Hf2SnS4Se2 (P3m1), +1.5% biaxial strain in the (0001) plane
functional: SevenNet-l3i5+D3(BJ) (machine-learned potential)
atomic volume: 23 Å3/atom

LaCu2Ga (R-3m, #166)
functional: PBEsol
atomic volume: 19 Å3/atom

Pb3LaSe4 (Cmmm)
functional: PBEsol
ΔEf: -0.9 eV atom⁻¹

WMo2S2Se4 (Cm), -3.6% biaxial strain in the (001) plane, other dimensions held
functional: rev-vdW-DF2
energy difference ΔE with respect to the unstrained lattice: 28.45 meV/atom
mean biaxial stress (tension positive): -6.872 GPa

Zr2ScRh3 (Immm, #71)
functional: PBEsol
density of states within about 0.2 eV of the Fermi energy: 0.604 states/eV per atom

Xe (Im-3m, #229)
functional: HSE06+BSE
binding energy of the lowest zero-momentum exciton: 1.609 eV
energy of the lowest optically active exciton: 5.769 eV
lowest photon energy hν with α ≥ 10 μm⁻¹: 5.544 eV
reflectivity at 589 nm: 5.255 %
refractive index at a wavelength of 589 nm: 1.595
experiment: Xe (fcc, Fm-3m): exciton binding energy = 1.02 eV (Wannier series Rydberg from n>1 states; n=1 exciton deviates, exciton series spectra); Xe (solid, Fm-3m): refractive index = 1.49 (40 K)

TaMo6 (R-3m)
functional: PET-MAD-S 1.6 (machine-learned potential)
remark: without LO-TO splitting
highest phonon wavenumber at q = 0 (without LO–TO splitting): 201 cm-1

Ti2WMoCo8 (P3m1)
functional: PBEsol
density of states within about 0.4 eV of the Fermi energy: 1.428 states/eV per atom
spin polarisation near the Fermi level: -12.17 %
maximum site-projected spin moment: 0.791 μB

ordered IrSnSe0.5S0.5 (Pc, #7), +2.4% biaxial strain in (010), no Poisson relaxation
functional: HSE06
theoretical band gap: 1.0 eV

Mn6S4SeTe (Cm, #8), uniaxial strain ε = +0.5% along [001]
functional: r2SCAN
remark: not the ground state
maximum site-projected spin moment: 4.526 μB

FeP2S4 (C2/m, #12)
functional: PBEsol
atomic volume: 16 Å3/atom

rock-salt ZnO (Fm-3m)
functional: LDA+U
atomic volume: 8 Å3/atom
experiment: ZnO (P63mc): volume = 11.90 Å³/atom (293 K, diffraction)